DFT results

[DFT-PBEsol] quaternary Heusler MnRhCoSn: lattice parameter a = 6.076 angstrom, D_calc = 9.935 g cm⁻³, mean nearest-neighbour distance = 2.631 angstrom, minimum interatomic distance = 2.631 angstrom [measured: a = 6.149 Å (powder XRD)]
[DFT (LDA)] NiOsAl4B4 in P4/m: mean density of states in a window of roughly ±0.4 eV centred on E_F = 0.230 states/eV per atom
[DFT-r2SCAN] Ba2Pt2Ga3Sn in P1: mean density of states in a window of roughly ±0.4 eV centred on E_F = 0.477 states/eV per atom
[DD-PBE0] MgScTaO5 in Amm2: calculated maximum gap around the Fermi energy = 6.319 eV, calculated E_LUMO − E_HOMO = 6.319 eV
[DFT-r2SCAN] Nb6PtAl in Pm-3, Zn substituting for Al, 1 in 4: mean density of states in a window of roughly ±0.4 eV centred on E_F = 1.102 states/eV per atom
[DFT-r2SCAN] V6Cr7 in R-3m: mean density of states in a window of roughly ±0.4 eV centred on E_F = 0.976 states/eV per atom
[r2SCAN+SOC] Sc2Zr3C4 in C2/m (remark: doubtful: it includes the strain energy of another functional's geometry): formation enthalpy = -0.91 eV atom⁻¹
[DFT-PBEsol] RbZnP in P-6m2: volume = 25.4 Å³ per atom